Ca3B7C11 (Amm2); r2SCAN; ΔEf -0.3 eV atom⁻¹
Ag3Ru4Te8SBr (Pmn21, #31); r²SCAN+rVV10; ΔEf -0.3 eV atom⁻¹
MgPt (P4/mmm); PBEsol; ΔEf -0.8 eV atom⁻¹ [observed: MgPt (P213): formation enthalpy -157 kJ/mol (give or take 0.022, at 298 K, by solution calorimetry)]
Ca3Pb2Si3O11 (P3); r2SCAN; ΔEf -2.8 eV atom⁻¹
TiAlB4 (P6/mmm, #191); r2SCAN; ΔEf -0.5 eV atom⁻¹
KGa3Al2SnP6 (R3m, #160); HSE06; ΔEf -0.5 eV atom⁻¹
Cs4GaAlBi4 (P21/m, #11); r2SCAN; ΔEf -0.5 eV atom⁻¹
MgSi4C4 (P-6m2, #187); r2SCAN; ΔEf -0.2 eV atom⁻¹
Zn4W4Mo3N14 (P-6m2); r2SCAN; ΔEf -0.4 eV atom⁻¹
magnesium orthotellurate (R-3, #148); r2SCAN; ΔEf -2.3 eV atom⁻¹
Pt2CuSn2 (P-3m1); r²SCAN+rVV10; ΔEf -0.4 eV atom⁻¹
Ca2SnSiO4IBr (P-1, #2); r²SCAN+rVV10; ΔEf -2.6 eV atom⁻¹
CuZn2AlTe4 (I-4, #82); r2SCAN; ΔEf -0.5 eV atom⁻¹
Lu2IBr5 (P4322); r2SCAN; ΔEf -2.0 eV atom⁻¹
Ta3GaC (Cmcm); r2SCAN; ΔEf -0.6 eV atom⁻¹
Ba2HfTiO6 (P4/mmm); r2SCAN; ΔEf -3.5 eV atom⁻¹
PaSi3 (Pm-3m, #221); PBEsol; ΔEf -0.5 eV atom⁻¹
InGa2AlAs4 (I-42m, #121); HSE06; ΔEf -0.5 eV atom⁻¹
Tl2PdAs4Se8 (Cm); r²SCAN+rVV10; ΔEf -0.2 eV atom⁻¹
delafossite AgRhO2 (R-3m); SCAN; ΔEf -0.8 eV atom⁻¹
Sr4Au2BiAs (P4/mmm, #123); r²SCAN+rVV10; ΔEf -1.0 eV atom⁻¹
PaRhSn (P-62m, #189); r2SCAN; ΔEf -0.7 eV atom⁻¹
InVO3 (P63mc, #186); r²SCAN+U; ΔEf -2.1 eV atom⁻¹
InAl4N5 (Cmc21, #36); HSE06; ΔEf -1.1 eV atom⁻¹